Computed values

VCl3 [R-3, #148] | r²SCAN+rVV10 | volume 23 Å³/atom [experiment: volume 22.62 Å³/atom (diffraction)]
LiScSe2 [P4_2/mmc, #131] | r²SCAN+D4 | density 4.26 g/cm³ | energy above competing phases 32 meV/atom
Mg3MoO6 [R3, #146] | HSE | computed band gap 3.9 eV
CaLaMnO4 [Aem2] | r²SCAN+U+rVV10 | volume 13 Å³/atom
Cs3FeO3 [P-62m, #189] | r²SCAN | magnetic moment 0.7 μB/atom
AuSnF8 [Cc, #9] | r²SCAN | volume 14 Å³/atom
Ni2BeSi [Fm-3m, #225] | r²SCAN | bulk modulus 218 GPa
Na2WCl6 [P21/c] | r²SCAN+U | magnetic moment 0.0 μB/atom
NaY(CO3)2 [P222, #16] | r²SCAN | volume 16 Å³/atom
Nb5Si3 [I4/mcm, #140] | r²SCAN | formation energy -0.7 eV/atom [experiment: formation enthalpy -516 kJ/mol (give or take 0.025, at 298 K)]
TlInSe2 [Cmc2_1, #36] | optB86b-vdW | formation energy -0.5 eV/atom
LaN [Pmmn, #59] | r²SCAN+rVV10 | formation energy -1.6 eV/atom [experiment: LaN (NaCl type, Fm-3m): formation enthalpy -72 kcal/mol, or -1.56 eV/atom]
CsI [Imma, #74] | GGA-PBE | formation energy -1.5 eV/atom [experiment: CsI (Pm-3m): formation enthalpy -337 kJ/mol (298 K)]
GdPd6Ag [P4/mmm] | r²SCAN (remark: the magnetic order is undecided) | largest atomic moment 7.01 μB | magnetisation 0.00 T | size of the spin polarisation at Fermi level 0.0 % | lead of parallel spins over the best other order -1 meV per magnetic atom
Ni4Al3Sn [P4/mmm, #123] | r²SCAN | density 7.14 g/cm³ | energy above competing phases 92 meV/atom | cohesive energy 4.55 eV/atom | states at Fermi level 0.35 per eV per atom
NaMn(CN)3 [R-3, #148] | r²SCAN | magnetic moment 0.2 μB/atom
K2VH7 [P3m1, #156] | GGA-PBEsol | volume 14 Å³/atom
ordered Ba0.5Ca0.5O [P6_3/mmc, #194] | GGA-PBE | formation energy -2.7 eV/atom
BaIrSnF [P4/nmm, #129] | r²SCAN | formation energy -1.8 eV/atom
Fe7Rh9 [Pm-3m, #221] | r²SCAN | largest atomic moment 3.46 μB | magnetisation 1.78 T | size of the spin polarisation at Fermi level 63 % | lead of parallel spins over the best other order 32 meV per magnetic atom
Cr3RuO6(OH)2 [C2/m] | r²SCAN | largest atomic moment 2.33 μB | magnetisation 0.57 T | size of the spin polarisation at Fermi level 100 %
RbTiF5 [P4/mmm, #123] | r²SCAN+U | formation energy -3.5 eV/atom
Cr2O5 [C2/m, #12], transition: Néel | r²SCAN+U fit to orders, Monte Carlo | Néel temperature by the fit to orders 73 K [experiment: Cr2O5 (phase not stated): Néel temperature 100 K]
CdCr2TiO6 [R3] | r²SCAN+U | magnetic moment 0.0 μB/atom
Mg2Ti3Ta2O13 [Pm, #6], treated as non-magnetic | GGA-PBE | density 5.14 g/cm³ | cohesive energy 6.67 eV/atom
ZnBe2MoN4 [Pc, #7] | r²SCAN | volume 10 Å³/atom
Nb6Si2O11 [P-3m1, #164] | r²SCAN | magnetic moment 0.0 μB/atom
Be6Ti5N9 [R-3m, #166] | r²SCAN | computed band gap 0.0 eV
PbHg2F6 [I4/mmm, #139] | HSE | computed least direct gap 3.67 eV
EuOs2B2 [Fddd, #70] | r²SCAN | formation energy -0.4 eV/atom
delafossite CuRhO2, temperature: 300, doping: 21 | r²SCAN | conductivity mass with 10²¹ electrons per cm³ at 300 K 0.64 mₑ | complexity factor with 10²¹ electrons per cm³ at 300 K 5.9 | peak power factor with electrons at 300 K for 10 fs along the best axis 21.7 μW/(cm K²) | conductivity mass with 10²¹ holes per cm³ at 300 K 2.38 mₑ | complexity factor with 10²¹ holes per cm³ at 300 K 4.0 | peak power factor with holes at 300 K for 10 fs along the best axis 35.0 μW/(cm K²)
Ti7Cl16 [Pnnm, #58] | r²SCAN+rVV10 | formation energy -1.9 eV/atom